* Ba2B4Se13 in P21/c: DFT-r2SCAN density 4.61 g/cm³, decomposition energy ΔE$_d$ (compound minus competing phases) -9 meV per atom, cohesive energy 3.92 eV/atom
* ZnSnAsP in I212121: phonons at Γ and the response to a field (r2SCAN) static permittivity entered in the AMSET transport calculation 14.2, polar phonon effective energy ħω_eff 35 meV
* GdCu$_4$In in F$\bar{4}$3m, #216: DFT-r2SCAN maximum magnetic moment on an individual atom 7.07 μ_B, μ_0M_s 0.00 T, unsigned degree of spin polarisation at E$_F$ 0.00 %, energy by which FM order is favored over the best competing order -8 meV per magnetic atom [lab value: ordered moment 6.9 μB (for Gd, 2 K, hot-neutron powder diffraction)]
* Nb$_3$Al$_2$ in P4/mbm, #127, (2 0 1) face: DFT-r2SCAN surface energy γ 2.46 J/m2
* FeB-type ZrGe: DFT-r2SCAN ρ$_{ph}$(300 K) along the best-conducting direction (r2SCAN, SOC-corrected where applicable) 25.02 micro-ohm cm
* La$_3$Au$_8$Al$_3$ in C2/m, #12: r2SCAN with the coupling to phonons electronic heat capacity coefficient γ$_{el}$ (r2SCAN functional) 24.46 mJ/(mol K²)
* Sr$_4$As$_2$O in I4/mmm, #139: r2SCAN+rVV10 calculated band gap 1.51 eV
* Ti$_3$CN$_2$ in Immm, #71: r2SCAN, with independent particles k$_{film}$(193 nm) 2.13, thin-film refractive index (n) at λ = 193 nm 2.06
* Ta$_4$Ni$_2$N in Fd$\bar{3}$m, #227: DFT-r2SCAN B$_0$ 260 GPa
* NdSiBr in P$\bar{3}$m1, #164: DFT-HSE06 (remark: 4f levels left out) calculated band gap 0.00 eV
* Pb$_3$(BO$_3$)$_2$ in C2/m, #12: r2SCAN with independent particles and HSE06's gap, where absorption reaches 1 per μm (remark: by direct transitions alone, 0.15 eV above the indirect gap) threshold energy hν for an absorption coefficient of 1 per micron 4.15 eV
* Ag$_2$CdSiTe$_2$Se$_2$ in C2, #5, (1 0 0) face: r2SCAN+rVV10 ionization energy 5.00 eV
* K$_3$BAs$_2$ in C2/c, #15, (2 2 $\bar{1}$) face: DFT-r2SCAN surface energy γ 0.26 J/m2
* Mo$_2$SeS$_3$ in P2$_1$/m, #11: DFT-HSE06 calculated smallest direct gap 1.92 eV
* Ca$_3$(AsO$_4$)$_2$ in P2$_1$/c, #14: r2SCAN+rVV10 B$_0$ 66 GPa
* HfTiC$_2$ in R$\bar{3}$m, #166: DFT-r2SCAN V/N 11.3 Å³/atom
* Fe$_3$Ag in Pm$\bar{3}$m, #221: DFT-r2SCAN V/N 13.4 Å³/atom
* Ni$_3$Hg$_2$S$_2$ in R$\bar{3}$m, #166: DFT-r2SCAN formation energy from the elements -0.29 eV/atom
* TiGeSi in C2/c, #15: DFT-r2SCAN λ$_{ep}$⟨(ħω)²⟩ in r²SCAN, including any correction for spin–orbit coupling 261 meV², logarithmic average phonon frequency ω$_{log}$ in r2SCAN, including any spin-orbit correction 24.8 meV
* Re$_7$Ni$_9$ in I4/mmm, #139, (1 0 1) face: DFT-r2SCAN surface energy γ 2.84 J/m2
* In$_2$V$_2$O$_7$ in C2/m, #12: an independent-particle absorption spectrum (r2SCAN, shifted to HSE06's gap) (remark: by direct transitions alone, 0.19 eV above the indirect gap) threshold energy hν for an absorption coefficient of 1 per micron 2.27 eV
* SiSe in Pnma, #62: r2SCAN+D4 B$_0$ 23 GPa
* AgInSeS in I2$_1$2$_1$2$_1$, #24, temperature: 300: Boltzmann equation in PET-OMat, on a structure that the potential relaxed and DFT didn't off-diagonal fraction κ$_{OD}$/κ$_L$ at 300 K (phonon Boltzmann transport, MLFF) 9.32 %, relative weight of the four-phonon channel in the scattering of phonons that carry heat, from MLIP-based Boltzmann transport at 300 K 35.4 %, phonon mean-free-path at a normalised accumulated thermal conductivity of 0.5 at 300 K (Peierls–Boltzmann equation, ML interatomic potential) 47.2 nm, aa component of the lattice thermal conductivity tensor at 300 K (phonon Boltzmann equation, ML interatomic potential) 0.92 W/m·K, bb component of the lattice thermal conductivity tensor at 300 K (BTE with MLIP force constants) 1.12 W/m·K, phonon thermal conductivity along the c axis at 300 K from the BTE with an ML potential 1.02 W/m·K
* HgWO$_4$ in P2/c, #13: DFT-r2SCAN B$_0$ 111 GPa [lab value: HgWO4 (C2/c): bulk modulus 72.7 GPa (powder, high-pressure X-ray diffraction to 16 GPa)]
* TaNb3V4O20 in Pm: DD-r2SCANH with spin-orbit coupling lowest direct band-to-band transition energy minus band gap in DD-r2SCANH 0.04 eV
* TiWB$_3$ in Cmcm, #63: DFT-r2SCAN density 9.51 g/cm³, decomposition energy ΔE$_d$ (compound minus competing phases) 2 meV per atom, cohesive energy 7.06 eV/atom, electronic DOS g(E$_F$) 0.25 per eV per atom
* β-Bi$_2$Ti$_4$O$_{11}$: DFT-HSE06 calculated smallest direct gap 4.02 eV, density 6.33 g/cm³, decomposition energy ΔE$_d$ (compound minus competing phases) 2 meV per atom [lab value: Bi2Ti4O11 (C2/c): density 6.1 g/cm³ (single crystal, pycnometric)]
* LiInP$_2$O$_7$ in P2$_1$, #4: DFT-HSE06 V/N 12.8 Å³/atom
* Ba$_3$ZnTiWO$_9$ in P6$_3$mc, #186: r2SCANh calculated band gap 4.24 eV
* Zr2CoCuSn2 in P3m1: DFT-r2SCAN maximum magnetic moment on an individual atom 0.75 μ_B, μ_0M_s 0.00 T, unsigned degree of spin polarisation at E$_F$ 0.00 %, energy by which FM order is favored over the best competing order -7 meV per magnetic atom
* K$_3$In$_4$Bi$_4$ in Immm, #71: DFT-r2SCAN plasma energy ħω_p (r2SCAN) 3.21 eV, ρ(300 K) for 8 nm × 8 nm wire from r2SCAN 96.9 micro-ohm cm, Ziman resistivity ρ$_e$-ph at T = 77 K (r²SCAN) 20.86 micro-ohm cm, Drude scattering time τ at 300 K 5.51 fs, phonon-limited temperature coefficient of resistivity α (r2SCAN, 300 K) 0.336 % per K, resistivity ratio of the least conductive to the most conductive direction at the r2SCAN level 1.73
* MgZnS$_2$ in Pna2$_1$, #33: r2SCAN+rVV10, without spin-orbit coupling, at 300 K electron density-of-states effective mass 0.25 m_0, DOS effective mass m$_d$* for holes 2.93 m_0